Formula; Symmetry; Case; Functional; Remark; Result; experiment
Nb3Au2; -; (001) film, about 8 Å thick, with Zn for the outermost Au; DFT (PBEsol); -; WF 4.52 eV; -
NbMoS4; Cm; -; PET-OMAD-S (machine-learned potential); doubtful: it includes the strain energy of another functional's geometry; ΔHf -1.06 eV atom⁻¹; -
H2NiO2; P-3m1; sheet, 2 layers; rev-vdW-DF2; -; ionization potential 2.59 eV; -
palladium bismuth antimonide (PdBiSb); P-1; (100) surface plane, 8.0 Å film; DFT (LDA); doubtful: it includes the strain energy of another functional's geometry; γ_surf 0.81 J/m2; -
zirconium titanium nitride (ZrTi4N5); C2/m; neutral Zr-on-Ti antisite (site 1 of 2), 30-atom cell; DFT (r2SCAN); -; "mean radial displacement of the defect's first coordination shell (positive outward) 0.056 Å; largest host-atom relaxation distance 0.064 Å"; -
stishovite (SiO2); P42/mnm; (100) surface, 8.5 Å film; PBE0@PBE; -; calculated minimum direct band gap 7.265 eV; bulk SiO2 (P42/mnm): optical gap = 8.75 eV (single crystal, 290 K, optical absorption threshold)
rock-salt TaC(001) slab; -; 11.2 Å film; SCAN; -; WF 3.64 eV; work function = 4.3 eV ((001) face, experiment quoted from Aizawa)
TiTa2 intermetallic; P-3m1; (0001) surface plane, 11.3 Å film; DFT (PBEsol); -; γ_surf 2.90 J/m2; -